Computed values

[LC-ωPBE] ZrSeS (P3m1), geometry optimized at the r²SCAN+rVV10 level: calculated lowest direct bandgap = 6.57 eV
[BLYP] fct iron platinum: volume per atom = 14.8 Å^3/atom; vs experimental value: volume = 13.70 Å³/atom (diffraction)
[vdW-DF3-opt2] MnP-type nickel monosilicide (Pnma): elastic constant C33 = 239 GPa, elastic constant C44 = 108 GPa, elastic constant C66 = 130 GPa
[HSE06] potassium cyanide (Pmmn): bulk modulus B = 16 GPa; vs experimental value: KCN (cubic, Fm-3m): bulk modulus = 14.3 GPa (single crystal, 298 K, derived from single-crystal elastic constants)
[LDA] LiAlPO5H (P-1) (remark: of the electrons alone, at long wavelengths): refraction index = 1.68, birefringence Δn = 0.0354; vs experimental value: refractive index = 1.648 (at 589 nm, greatest principal value)
[r2SCAN+D3] pyrochlore yttrium dititanate: cell length a = 10.067 Å; vs experimental value: a = 10.095 Å (pyrochlore, X-ray diffraction)
[revPBE+D3] antimony telluroiodide (C2/m): volume per atom = 33.2 Å^3/atom; vs experimental value: volume = 34.63 Å³/atom (diffraction)
[LDA] Heusler Ni2MnSn (Fm-3m): E_f = -0.07 eV per atom; vs experimental value: formation enthalpy = -119 kJ/mol, or -0.308 eV per atom (give or take 0.03, by high-temperature direct reaction calorimetry)